{"compound": "trigonal ordered Cd0.5Hg0.5S", "space_group": "P3m1", "system": "(10-10) plane strained biaxially by -2.4%", "method": "PET-OMAD-S (machine-learned potential)", "remark": "without LO-TO splitting", "highest-frequency Γ mode without LO–TO splitting [cm^-1]": 299}
{"compound": "orthorhombic KNbO3", "space_group": "Amm2", "method": "DFT-PBEsol", "remark": "without LO-TO splitting", "highest-frequency Γ mode without LO–TO splitting [cm^-1]": 574, "measured": "highest zone-centre phonon = 600 cm⁻¹ (orthorhombic perovskite, ceramic, 300 K, Raman)"}
{"compound": "tetragonal TiTaCo2", "space_group": "P4/mmm", "method": "PET-OMat-S (machine-learned potential)", "remark": "without LO-TO splitting", "highest-frequency Γ mode without LO–TO splitting [cm^-1]": 270}
{"compound": "breithauptite (NiSb)", "space_group": "P63/mmc", "system": "uniaxial [0001] strain of +2%, laterally clamped", "method": "DFT-r2SCAN", "remark": "without LO-TO splitting", "highest-frequency Γ mode without LO–TO splitting [cm^-1]": 233}
{"compound": "Au3CuSn4", "space_group": "P2/m", "method": "PET-OMat-S (machine-learned potential)", "remark": "without LO-TO splitting", "highest-frequency Γ mode without LO–TO splitting [cm^-1]": 182}
{"compound": "cubic MnPtP", "space_group": "F-43m", "method": "DFT-r2SCAN", "remark": "without LO-TO splitting", "highest-frequency Γ mode without LO–TO splitting [cm^-1]": 223}
{"compound": "cubic ordered Al0.25In0.75P", "space_group": "P-43m", "method": "WC", "remark": "without LO-TO splitting", "highest-frequency Γ mode without LO–TO splitting [cm^-1]": 398}
{"compound": "tetragonal ordered Sc0.5In0.5N", "space_group": "P4/mmm", "system": "[110] axis strained uniaxially by +0.5%", "method": "DFT-r2SCAN", "remark": "without LO-TO splitting", "highest-frequency Γ mode without LO–TO splitting [cm^-1]": 528}
{"compound": "MoNiSi2", "space_group": "P4/mmm", "method": "MACE-MPA-0 (machine-learned potential)", "remark": "without LO-TO splitting", "highest-frequency Γ mode without LO–TO splitting [cm^-1]": 286}
{"compound": "Cd2AuAg", "space_group": "Fm-3m", "method": "DFT-r2SCAN", "remark": "without LO-TO splitting", "highest-frequency Γ mode without LO–TO splitting [cm^-1]": 123}
{"compound": "monoclinic Pt3Ni3GeSi5", "space_group": "Pm", "method": "SevenNet-0 (machine-learned potential)", "remark": "without LO-TO splitting", "highest-frequency Γ mode without LO–TO splitting [cm^-1]": 353}
{"compound": "zinc-blende AlP", "space_group": "F-43m", "method": "PET-OMat-S (machine-learned potential)", "remark": "without LO-TO splitting", "highest-frequency Γ mode without LO–TO splitting [cm^-1]": 427, "measured": "zone-centre TO phonon = 54.6 meV (300 K)"}
{"compound": "orthorhombic HfNbTi2O8", "space_group": "Cmmm", "method": "SevenNet-l3i5 (machine-learned potential)", "remark": "without LO-TO splitting", "highest-frequency Γ mode without LO–TO splitting [cm^-1]": 677}
{"compound": "cubic SrTiO3", "space_group": "Pm-3m", "method": "DFT-PBE", "remark": "without LO-TO splitting", "highest-frequency Γ mode without LO–TO splitting [cm^-1]": 510, "measured": "highest zone-centre phonon = 546 cm⁻¹ (cubic perovskite, earlier experimental reports)"}
{"compound": "tetragonal ordered PbS0.5Se0.5", "space_group": "P-4m2", "method": "DFT-PBE", "remark": "without LO-TO splitting", "highest-frequency Γ mode without LO–TO splitting [cm^-1]": 190}
{"compound": "Sn2ZrTiO6", "space_group": "P4mm", "method": "DFT-PBE", "remark": "without LO-TO splitting", "highest-frequency Γ mode without LO–TO splitting [cm^-1]": 783}